Calculated properties

We ran r2SCAN on orthorhombic TaSiCSn (space group Pmm2, No. 25) and found that its density is 8.357 g/cm³, its mean distance to the nearest neighbour is 2.135 Å, its lattice constant a is 2.984 Å, its lattice constant b is 3.102 Å, its lattice constant c is 7.293 Å and its mean distance from the Ta site to its 2 nearest neighbours is 2.699 Å.

When tetragonal PbAl2ZrO6 (space group I-42m, No. 121) is calculated with LAK, the hole mass (harmonic mean over directions) is 0.795 m_e.

When hexagonal NiSc2SnO6 (space group P-6m2, No. 187) is calculated with PBEsol, the volume is 11.6 Å³/atom.

When CdTe (space group P63/mmc) is calculated with revPBE+D3(BJ), the volume is 26.9 Å³/atom. Measurements on CdTe (F-43m) find a volume of 34.01 Å³/atom (diffraction).

We ran PET-OMAD-S (machine-learned potential) on tetragonal TiMoN2 (space group P4/mmm, No. 123) and found that its shear modulus (Hill average) is 118.5 GPa, its Young's modulus (Hill average) is 314.1 GPa, its elastic constant C11 is 445.2 GPa, its elastic constant C12 is 304.6 GPa, its elastic constant C13 is 148.0 GPa and its elastic constant C33 is 612.4 GPa.

When trigonal Sc2InN3 (space group P-3m1, No. 164) (under +3.6% shear between [0001] and [1-100]) is calculated with GLLB-SC, the hole mass (harmonic mean over directions) is 0.466 m_e.

We ran SevenNet-0+D3(BJ) (machine-learned potential) on TaNbN2 (space group Imm2) and found that its volume is 10.8 Å³/atom.

We ran rev-vdW-DF2 on trigonal La2AuAlSe5 (space group P3m1, No. 156) and found that its density is 6.010 g/cm³, its mean distance to the nearest neighbour is 2.753 Å, its lattice constant a is 4.272 Å, its lattice constant c is 15.67 Å and its mean distance from the La site to its 6 nearest neighbours is 3.021 Å.